[HSE06] Cr2InGaO6 (Pm) (remark: doubtful): calculated energy gap = 2.42 eV
[TASK] HgNaCsS₂ (I4̄m2): calculated smallest direct gap = 1.924 eV
[PBE0] β-SeO₂, under biaxial strain of +0.8% in the (001) plane: calculated energy gap = 5.83 eV
[r2SCAN] Mg4SSe2Te (R3m): theoretical density = 3.182 g/cc, mean nearest-neighbour distance = 2.558 angstrom, unit-cell parameter a = 4.239 angstrom, unit cell dimension c = 41.73 angstrom, average of the 4 shortest interatomic distances from the Mg site = 2.604 angstrom
[r2SCAN+rVV10] NiY2GeO6 (R-3): net magnetic moment μ = 0.20 μB per atom
[vdW-DF3-opt1] ordered PbS₀.₆Se₀.₄ (Immm): calculated smallest direct gap = 0.238 eV
[LDA] Mo₅Si (Cmmm) (remark: doubtful: it includes the strain energy of another functional's geometry): formation energy from the elements = -0.07 eV/atom
[PBEsol] Zn₃SnSe₃Te (R3m): cell volume per atom = 26.7 Å³ per atom
[MACE-MPA-0 (machine-learned potential)] BiTa₂K₃O₉ (P3̄m1): cell volume per atom = 13.8 Å³ per atom
[r2SCAN] ordered Mg₀.₅Cd₀.₅S (Pm): Γ-point frequency of the computational cell's topmost phonon branch = 401.6 cm⁻¹
[PBEsol] ordered Y₃Zn₂In₀.₅Ga₀.₅ (C2/m): formation energy from the elements = -0.44 eV/atom
[AM05] Sn₃AgBa (I4mm): formation energy from the elements = -0.46 eV/atom
[r2SCAN+D3(BJ)] InKGe₂O₆ (C2/c): average ε∞ = 3.281, n_avg (long-wavelength limit, mean over directions) = 1.811
[PET-OMat-S+D3(BJ) (machine-learned potential)] ordered Zr₀.₅Ti₀.₅S₃ (Pm), shear strain of +5.4% between the [010] and [001] directions: ΔE vs. the undeformed cell = 4.630 meV/atom, shear stress = 1.402 GPa
[GW (G0W0 from PBEsol)] Na₂Cs₂OIBr (I4mm): calculated energy gap = 2.92 eV
[DD-r2SCANH] GaSnAgF₆ (P312): calculated smallest direct gap = 6.367 eV
[HSE06] InCu₄Lu (F4̄3m), under biaxial strain of +1.2% in the (001) plane: lowest ω_opt(Γ) (< 0 if imaginary) = 103.7 cm⁻¹
[SevenNet-0 (machine-learned potential)] ZnSiF₆ (Fm3̄m): formation energy from the elements = -2.79 eV/atom
[r2SCAN] Al₃N₂As (Cm): theoretical density = 3.652 g/cc, mean nearest-neighbour distance = 1.990 angstrom, unit-cell parameter a = 17.58 angstrom, lattice constant b = 3.378 angstrom, unit cell dimension c = 5.948 angstrom, conventional unit cell angle β = 108.7 °
[HSE06+D3] CuC2N3 (Cmcm), -2% biaxial strain in the (001) plane: unit-cell parameter a = 3.506 angstrom, lattice constant b = 6.095 angstrom, theoretical density = 2.564 g/cc, mean nearest-neighbour distance = 1.290 angstrom, smallest first-neighbour distance of nitrogen = 1.163 angstrom, maximum distance from N to its first-shell neighbors = 1.279 angstrom; vs lab value: CuC2N3 (Cmcm): a = 3.563, b = 6.111, c = 15.259 Å (293 K, powder X-ray diffraction, on the paper's own axes)
[r2SCAN] Cu₂LuLaO₂S₂ (P4mm): conduction-band effective mass = 0.35 m₀
[OFR2] Ga₂SrP₂ (R3̄m): cell volume per atom = 22.0 Å³ per atom
[PBEsol] Cd2ZnO3 (Cc): lowest ω_opt(Γ) (< 0 if imaginary) = 51.11 cm⁻¹
[LMBJ] ZnSrOTe (P6₃mc), under biaxial strain of +0.75% in the (101̄0) plane: calculated smallest direct gap = 3.294 eV
[AK13] TlCsTe (P3m1) (remark: doubtful): conduction-band effective mass = 1.62 m₀
[r2SCAN-L] PdBaP (P6̄m2): cell volume per atom = 24.5 Å³ per atom
[r2SCAN] Hf₃Ba₄O₁₀ (I4/mmm), pressurized to 8 GPa: static εr = 26.1
[PBEsol] BiTeS (C2/m), +3.6% uniaxial strain parallel to [010] (remark: without LO-TO splitting): highest-frequency Γ mode without LO–TO splitting = 180 cm⁻¹
[r2SCAN+D3(BJ)-ATM] Cu₃Ag₂Ta (P4mm), pressurized to 16 GPa: cell volume per atom = 13.2 Å³ per atom
[TPSS] Ni3In (Pm-3m): net magnetic moment μ = 0.19 μB per atom
[LDA] Hg₅MgSe₄Te₂ (P3m1), under biaxial strain of +1% in the (0001) plane: cell volume per atom = 29.9 Å³ per atom
[HSE06] AuZr₂Y (P4mm), with the lattice vectors of YZr₂Ni: mean density of states in a window of roughly ±0.2 eV centred on EF = 0.749 states/eV per atom, mean magnitude of the group velocity on the Fermi surface = 3.020 10⁵ m/s